We ran RS-DDH on BaLa2SnO6 (R3) (uniaxially strained by -1.5% along [0001]) and found that its calculated lowest direct bandgap is 5.804 eV.
When Ga7P5Sb2 (R3m) is calculated with DFT-HSE06, the calculated lowest direct bandgap is 0.520 eV.
We ran M06 on HgZnSe2 (I-42d) (on the lattice of CdZnSe2) and found that its calculated lowest direct bandgap is 1.651 eV.
We ran DFT-r2SCAN on YScAlN3 (P3m1) (+1.6% axial strain along [1-100] at fixed cross-section) and found that its calculated lowest direct bandgap is 1.962 eV.
We ran DFT-HSE06 on FrAgCu2Se2 (C2/m) (+2% biaxial strain in the (010) plane) and found that its calculated lowest direct bandgap is 2.667 eV.
We ran DFT-PBEsol on Sr2Ca2P2S (I4/mmm) and found that its calculated lowest direct bandgap is 0.942 eV.
When MgIn2Se4 (I-42m) is calculated with DSH, the calculated lowest direct bandgap is 2.510 eV.
We ran DFT-r2SCAN on Ca5MgSSe5 (Cm) and found that its calculated lowest direct bandgap is 3.250 eV.
We ran DFT-r2SCAN on InGa2Al3As6 (P3m1) (using the InGa2Al3P6 cell parameters) and found that its calculated lowest direct bandgap is 1.195 eV.
When B2NP (P-4m2) is calculated with DFT-HSE06, the calculated lowest direct bandgap is 1.438 eV.
When RuGa2 (Fddd) (external pressure of 3 GPa) is calculated with HSE03, the calculated lowest direct bandgap is 1.393 eV.
When MgCdHgZnSe4 (Pm) is calculated with DSH, the calculated lowest direct bandgap is 2.096 eV.
We ran DFT-r2SCAN on NaLiBe2Bi2 (P-3m1) and found that its calculated lowest direct bandgap is 0.832 eV.
When KB2BiO6 (R-3) (using the KB2SbO6 cell parameters) is calculated with DFT-HSE06, the calculated lowest direct bandgap is 4.064 eV.
When BaMg2Pb3S6 (C2/m) is calculated with RS-DDH, the calculated lowest direct bandgap is 1.837 eV.
We ran DFT-r2SCAN on YPtSb (F-43m) (-2.25% axial strain along [111] at fixed cross-section) and found that its calculated lowest direct bandgap is 0.505 eV. When unstrained YPtSb (F-43m) is measured, the band gap is 0.16 eV (high-temperature resistivity).